Calculated properties

compound  space group  system  method  remark  result  observed
PtPdZn2  Pmmm, #47  -  PET-OMAD-S (machine-learned potential)  -  bulk modulus K 168 GPa  -
CuSn4  Ccce, #68  +1.5% isotropic strain within the (010) plane  PET-MAD-S 1.6 (machine-learned potential)  doubtful  mean atomic volume 25.4 Å³ per atom  -
rubidium germanium iodide  Pm-3m, #221  -  PBE  -  lattice parameter along the a axis 5.984 Å; density 4.176 g/cc; avg. NN distance rNN 3.240 Å; shortest Ge–neighbor distance in the first coordination shell 2.992 Å; longest Ge bond length in the first coordination shell 2.992 Å  a = 5.994 Å (diffraction)
ZrSSe  R3m, #160  -  PBE  doubtful  electronic density of states near the Fermi level (within about 0.2 eV) 0.157 states/eV per atom  -
anti-La2O3-type Mg3Sb2  -  -1% isotropic strain within the (10-10) plane  PW91  -  elastic strain energy 1.158 meV atom⁻¹; average of the two in-plane principal stresses (tension taken as positive) -0.734 GPa  -
SrScIr4  F-43m, #216  +1.5% isotropic strain within the (001) plane  PBEsol  -  density 14.11 g/cc; avg. NN distance rNN 2.763 Å; shortest Sr–neighbor distance in the first coordination shell 3.111 Å; longest Sr bond length in the first coordination shell 3.254 Å; (001) out-of-plane strain -1.981 %  -
Na2CdSe2  Ibam, #72  -  PBEsol  doubtful  mean electronic dielectric constant ε∞ 5.424; orientationally averaged refractive index in the long-wavelength limit 2.329  -
CsAg2Fe2F7  I4/mmm, #139  -  PBE+U  -  magnetization M 0.00 μB per atom  -
K4InTaCl12  R-3m, #166  -  PBEsol  -  mean atomic volume 28.0 Å³ per atom  -
Sc3Ga2AlN6  Cm, #8  -  SevenNet-l3i5+D3(BJ) (machine-learned potential)  -  lowest optical phonon frequency at Γ (imaginary shown as negative) 71.33 cm⁻¹  -
AlBP2  P-3m1, #164  -  rVV10  -  electronic density of states near the Fermi level (within about 0.2 eV) 0.312 states/eV per atom  -
GaAlNP  P-6m2  -  WC  doubtful  electronic density of states near the Fermi level (within about 0.2 eV) 0.083 states/eV per atom  -
ordered In0.5Ga0.5Se  -  nanosheet, +0.75% in-plane biaxial strain  rev-vdW-DF2  -  electron band mass 0.16 m_0  -
AlInO3  R3c, #161  -  MACE-MPA-0 (machine-learned potential)  without LO-TO splitting  highest phonon wavenumber at q = 0 (without LO–TO splitting) 650 cm⁻¹  -
Ti3Ag  Pm-3n, #223  -  WC  doubtful: the average over energy may be far from the value at the Fermi level itself, and can even change the other way  electronic density of states near the Fermi level (within about 0.2 eV) 1.222 states/eV per atom  -
Si2GeO6  C2, #5  -1.6% isotropic strain within the (010) plane  PBE  -  elastic strain energy 2.283 meV atom⁻¹; average of the two in-plane principal stresses (tension taken as positive) -1.707 GPa  -
marcasite-type OsAs2  -  -  PBE  -  calculated energy gap 0.60 eV  band gap 0.9 eV (powder, 300 K, optical reflectance)
CoBi2FeO6  C2/m, #12  -  PET-OMat-S (machine-learned potential)  -  bulk modulus K 118 GPa  -
zirconium silicate  P21212, #18  -  PBEsol  -  mean atomic volume 10.0 Å³ per atom  ZrSiO4 (I41/amd): volume 10.91 Å³/atom (diffraction)
MoReS4  -  sheet, +2% biaxial strain in its plane  WC  -  workfunction 4.46 eV  -
KNaCo4Se4  C2/m, #12  -  PBE  -  ΔHf -0.43 eV atom⁻¹  -
NaTl-type LiGa  -  -  r2SCAN  doubtful  electronic density of states near the Fermi level (within about 0.2 eV) 0.094 states/eV per atom  -
MgZnSn4O10  Amm2, #38  -1% isotropic strain within the (001) plane  LDA  -  calculated energy gap 1.41 eV  -
ZrSi5C6  P3m1  -  GLLB-SC  -  electron band mass 0.45 m_0  -
BST50  P4/mmm, #123  -  PBEsol  doubtful: it includes the strain energy of another functional's geometry  ΔHf -3.23 eV atom⁻¹  -
Mg2ZnO3  C2/m, #12  -3% (010) biaxial strain, out-of-plane dimension fixed  HSE06@PBE  -  calculated smallest direct gap 5.490 eV  -
Sn3Ge4Si5  P3m1, #156  -0.5% isotropic strain within the (0001) plane  PET-OMAD-S (machine-learned potential)  -  mean atomic volume 24.0 Å³ per atom  -
MgZnO2  P-4m2  +5.4% shear strain between [100] and [001]  HSE06@PBE  -  calculated smallest direct gap 3.779 eV  MgZnO2 (alloy, P63mc): band gap 4.5 eV (film)
ordered W0.25Mo0.75  P2/m, #10  -2.4% [001] uniaxial strain  PBEsol  -  electronic density of states near the Fermi level (within about 0.2 eV) 0.569 states/eV per atom; average Fermi velocity 7.189 10⁵ m/s; applied uniaxial stress (σ > 0 for tension) -9.446 GPa  -
ZrSn2PtTe8  C2/m, #12  -  PET-OMAD-S (machine-learned potential)  without LO-TO splitting  highest phonon wavenumber at q = 0 (without LO–TO splitting) 186 cm⁻¹  -
ZrCr4N5  I4/mmm, #139  -  PET-OMat-S (machine-learned potential)  -  bulk modulus K 183 GPa  -
Hf3Ta2  P3m1, #156  -  PET-OMAD-S (machine-learned potential)  -  ΔHf 0.17 eV atom⁻¹  -